Simulation summary

MACE-MPA-0 (machine-learned potential) run on WHf5N6 [P4/mmm, no. 123] finished: lowest ω_opt(Γ) (< 0 if imaginary) = 32.60 1/cm
PBE run on TaFeCaPbO6 [F-43m, no. 216] finished: ρ_calc = 7.480 g cm⁻³, ⟨dNN⟩ = 2.161 Å, a-axis length = 8.016 Å, ⟨d⟩ from the Ta site to its 6 NNs = 1.989 Å
PBEsol run on ordered W0.75Mo0.25SeTe [Pmm2, no. 25] finished: conduction-band effective mass = 0.56 m0
LDA run on NiMnCoFe3 [P4mm, no. 99] finished: a-axis length = 2.398 Å, unit cell dimension c = 10.32 Å, ρ_calc = 9.516 g cm⁻³, ⟨dNN⟩ = 2.396 Å, minimum first-shell distance around Ni = 2.398 Å, distance from nickel to the furthest atom in its first coordination sphere = 2.448 Å
LDA run on ReSSe [P-6m2], on the lattice of WSSe finished: density of states within about 0.2 eV of the Fermi energy = 0.874 states/eV per atom, largest on-site spin moment = 0.000 μB
PBE run on FeRu [Cmmm, no. 65] finished: magnetization M = 1.68 Bohr magnetons per atom
PBEsol run on ZnCd2SeTe2 [Imm2, no. 44], (100)-plane biaxial strain: +1% finished: conduction-band effective mass = 0.05 m0
r2SCAN run on Mg7SeSTe5 [Cm] finished: ρ_calc = 3.553 g cm⁻³, ⟨dNN⟩ = 2.653 Å, a-axis length = 19.20 Å, cell length b = 4.435 Å, unit cell dimension c = 10.84 Å, conventional unit cell angle β = 111.4 degrees
r2SCAN run on Hg4Ni [Im-3m, no. 229], under 1.5 GPa finished: volume = 22.2 Å³ per atom
HSE06@PBE run on ordered CsSn2Cl2.5Br2.5 [Cm, no. 8], uniaxial [100] strain of -1.2% finished: computed bandgap = 3.76 eV
PET-MAD-S 1.6 (machine-learned potential) run on Al3WN2 [Imm2, no. 44] (remark: doubtful: it relaxed to a cell whose proportions differ from the given one's by over 8%) finished: E_f = -0.31 eV per atom
PBEsol run on MgCrO4 (magnesium chromate(VI)) [Cmcm, no. 63], uniaxial [001] strain of +2% finished: volume = 12.2 Å³ per atom [measured: unstrained MgCrO4 (Cmcm): volume 11.78 Å³/atom (diffraction)]
PBE run on TaScBa2O6 [P4/mmm, no. 123], P4/mmm chemical order, 67% hetero-pairs (remark: doubtful: it includes the strain energy of another functional's geometry) finished: E_f = -3.20 eV per atom
PBE+U run on Sn2NiK2O6 [C222_1, no. 20] finished: E_f = -1.73 eV per atom
PBEsol run on Ni3Pd3Rb4S8 [C2, no. 5], (001)-plane biaxial strain: +2% finished: computed bandgap = 0.78 eV
vdW-DF-C09 run on ordered Mg0.5Zn0.5O [Ima2, no. 46], uniaxial [010] strain of +1.5% finished: mh* (harmonic average over directions) = 0.763 m0, strain energy per atom = 0.722 meV/atom, uniaxial tensile stress (negative in compression) = 1.304 GPa
LDA run on ordered BaZr0.5Ti0.5O3 [P4/mmm, no. 123], uniaxial [110] strain of -2% finished: volume = 13.2 Å³ per atom
PBEsol run on PbSi5C6 [P3m1, no. 156] finished: a-axis length = 3.181 Å, unit cell dimension c = 15.78 Å, ρ_calc = 5.040 g cm⁻³, ⟨dNN⟩ = 1.906 Å
rigid-ion Morse (force field) run on BaTiO3 [C2221], +1.6% biaxial strain in the (001) plane (remark: doubtful) finished: strain energy per atom = 6.459 meV/atom, half-trace of the in-plane stress tensor (compression negative) = 4.720 GPa
PET-OMAD-S (machine-learned potential) run on Ga3NO3 [P63/m], +1% biaxial strain in the (0001) plane finished: strain energy per atom = 2.126 meV/atom, half-trace of the in-plane stress tensor (compression negative) = 2.621 GPa
PBEsol run on hexagonal yttrium monoaluminate finished: volume = 11.7 Å³ per atom [measured: volume 12.34 Å³/atom (diffraction)]
PBEsol run on wurtzite indium monoarsenide [P6_3mc, no. 186] (remark: without LO-TO splitting) finished: maximum zone-center phonon frequency (no LO-TO splitting) = 218 1/cm [measured: InAs (P63mc): highest zone-centre phonon 217.2 cm⁻¹ (nanostructure, 78 K, Raman scattering)]
vdW-DF-cx run on Heusler SnFe2Ti, (001)-plane biaxial strain: -2.4% (remark: doubtful: the pseudopotential, basis or grid may have caused an error; without LO-TO splitting) finished: maximum zone-center phonon frequency (no LO-TO splitting) = 293 1/cm
r2SCAN+rVV10 run on VSeTe [P-3m1, no. 164] (remark: doubtful) finished: density of states within about 0.2 eV of the Fermi energy = 0.131 states/eV per atom, spin polarization near the Fermi level = -36.61 %
mBJ run on ordered MgSn0.5Ge0.5N2 [Pc, no. 7], (100)-plane biaxial strain: +1.5% finished: conduction-band effective mass = 0.28 m0
r2SCAN run on AlNi2Ti [Fm-3m, no. 225] finished: C44 = 106.4 GPa, Poisson's ratio (Hill) = 0.321, longitudinal wave velocity of the polycrystalline aggregate = 6.612 km s⁻¹, polycrystalline transverse sound velocity = 3.396 km s⁻¹, Debye temperature from elastic constants = 488.1 K [measured: Debye temperature 411 K (calorimetric, low-temperature specific heat)]
vdW-DF-cx run on ordered NbAs0.5P0.5 [Imm2, no. 44], [010], [100] shear strain component = +1.5% (remark: doubtful) finished: density of states within about 0.2 eV of the Fermi energy = 0.176 states/eV per atom, mean Fermi velocity ⟨vF⟩ = 3.093 10⁵ m/s
PBEsol run on MgCd2Se3 [P3m1, no. 156], uniaxial [1-100] strain of +3% finished: a-axis length = 4.350 Å, unit cell dimension c = 10.34 Å, ρ_calc = 4.875 g cm⁻³, ⟨dNN⟩ = 2.605 Å, minimum first-shell distance around Cd = 2.629 Å, distance from cadmium to the furthest atom in its first coordination sphere = 2.640 Å
LDA run on Ti2Hf3Si3 [P6_3/mcm, no. 193] finished: density of states within about 0.4 eV of the Fermi energy = 0.555 states/eV per atom
PBE run on cubic perovskite barium zirconium oxide, (001)-plane biaxial strain: -3% finished: ρ_calc = 6.307 g cm⁻³, ⟨dNN⟩ = 2.245 Å, minimum first-shell distance around Ba = 2.905 Å, distance from barium to the furthest atom in its first coordination sphere = 2.978 Å, out-of-plane strain ε⊥ for the (001) orientation = 1.814 % [measured: unstrained BaZrO3 (cubic perovskite, Pm-3m): density 6.24 g/cm³]
PBEsol run on B5NP4 [Cm, no. 8], uniaxial [010] strain of -2% finished: a-axis length = 10.21 Å, cell length b = 3.024 Å, unit cell dimension c = 7.558 Å, ρ_calc = 3.134 g cm⁻³, ⟨dNN⟩ = 1.801 Å, minimum first-shell distance around P = 1.899 Å
r2SCAN run on NiRu5Ge3Si3 [Imm2, no. 44], uniaxial [010] strain of +1.6% finished: distance from silicon to the furthest atom in its first coordination sphere = 3.020 Å, average transverse strain = -0.576 %